Computed values

1. GaP (gallium phosphide), at 2 GPa: revPBE volume 21.1 Å³ per atom [experimental value: GaP (F-43m) at ambient pressure: volume 20.24 Å³/atom (diffraction)]
2. TaTiGe$_{2}$ (space group P4mm): DFT-PBE volume 16.8 Å³ per atom